Calculated properties

crystal  space group  method  remark  result  experimental value
CePdHg  P-62m  r2SCAN  the magnetic order is undecided  maximum local magnetic moment 1.03 μB; magnetization 0.19 T; Fermi-level spin polarization magnitude 19 %; magnetic energy difference ΔE = E_other − EFM (lowest-energy other order) 2 meV per magnetic atom  -
Ti2NbC3  Immm  r2SCAN  -  B0 281 GPa  -
EuLu2O4  Pnma  r2SCAN, with HSE06's ε∞  -  static dielectric constant ε0 18.1  -
Ba3Al2P4  C2/c  r2SCAN  -  D_calc 3.89 g/cm3; ΔE vs. competing phases 9 meV atom⁻¹; cohesion energy 4.16 eV per atom  Ba3Al2P4 (orthorhombic): density = 4.042 g/cm³ (200 K, calculated from X-ray cell)
Sc2(SeO3)3  P63/m  r2SCAN+rVV10  -  formation energy from the elements -1.97 eV per atom  Sc2(SeO3)3 (amorphous): formation enthalpy = -660.91 kcal/mol (298 K, solution calorimetry)
Mg4V2O9  P-3c1  r2SCAN+U  -  calculated bandgap 2.39 eV  -
Mg2GeO4  Fd-3m  r2SCAN, of the electrons alone, at long wavelengths  -  birefringence Δn 0.000; index of refraction 1.780  refractive index = 1.769 (powder, at 589 nm, grain immersion in white light)
Ba2ScUO6  Fm-3m  r2SCAN  -  formation energy from the elements -3.58 eV per atom  -
Al2SiTe  I-42d  r2SCAN  -  e-ph coupling parameter for 0.1 doped holes per atom using the r²SCAN functional 0.53; logarithmic average frequency of the Eliashberg function α²F(ω) from r2SCAN with 0.1 doped holes per atom 15.8 meV; r2SCAN superconducting transition temperature from anisotropic theory with 0.1 holes per atom 2.1 K; r2SCAN-calculated critical temperature for superconductivity at a hole doping level of 0.1 per atom 2.2 K  -
NbPd6Au  P4/mmm  r2SCAN  -  D_calc 12.49 g/cm3; ΔE vs. competing phases -21 meV atom⁻¹; cohesion energy 4.64 eV per atom; Fermi-level density of states 0.49 per eV per atom  -
SmZnSn  P63/mmc  r2SCAN, for the best-conducting or the mean polarisation  above a zero of ε1 at 0.46 eV that is too damped to count  energy of the first plasmon for the polarisation of highest conductivity or averaged over polarisations 13.49 eV  -
ScZnAl2  P4/mmm  r2SCAN  -  mean atomic volume 16.8 Å3/atom  -